Simulation summary

compound, space group, case, method, remark, calculated band gap Eg [eV], measured
SrBaTi2O6 (strontium barium titanium oxide), P4/mmm, ε_biax = +2% in the (001) plane, RPBE, -, 1.7, "Ba0.5Sr0.5TiO3 (alloy, Pm-3m): optical gap = 3.05 eV (film, spin-coated at 5500 rpm on Si(100), annealed 850 C, reflectance Tauc plot)"
Ga4TeSe3, P3m1, uniaxial strain ∥ [11-20]: +2.25%, HSE06@PBE, "doubtful: the step to a band edge, which was taken from another method's bands, may not hold here", 0.4, -
Li2TaNbO6 (lithium tantalum niobium oxide), R-3, -, GGA-PBEsol, -, 2.7, -
WTa3S3Se5, Pm, -, LDA, -, 0.0, -
CoNiSi4 (cobalt nickel silicide), R-3m, ε_biax = -0.8% in the (0001) plane, GGA-PBE, -, 0.0, -
NaZn4As3, P4/mmm, -, PW91, doubtful: the gap is so narrow that the bands may be crossed or inverted, 0.1, -
sodium lanthanum titanate, P4/mmm, -, HSE03, -, 3.1, -
Fe2PbOS2, Pmmn, -, SCAN, -, 0.0, -
bismuth sulfide, -, "isolated sheet, uniaxial ε = +6% along the shortest lattice translation", HSE06@PBE, -, 1.3, -
Mg3CdO4 (magnesium cadmium oxide), Pm-3m, ε_biax = +2% in the (001) plane, GGA-PBEsol, -, 0.8, -
Pt3Zn3Ge2 (platinum zinc germanide), R3m, with the lattice vectors of Pt3Zn3Sn2, GGA-PBEsol, -, 0.0, -
rock-salt CdS, Fm-3m, started as rocksalt, HSE, -, 1.3, "CdS (phase not stated): band gap = 2.4 eV (direct, bulk)"
LiZnN, F-43m, -, GW (G0W0@LDA), -, 1.7, band gap = 1.91 eV (at an unstated temperature)
CdHg4S5 (cadmium mercury sulfide), R3m, -, r2SCAN0, -, 1.5, -
WSnS4 (tungsten tin sulfide), P-3m1, -, HSE, "doubtful: the step to a band edge, which was taken from another method's bands, may not hold here", 0.2, -
TaVS5, Pmm2, -, optB88-vdW, -, 0.0, -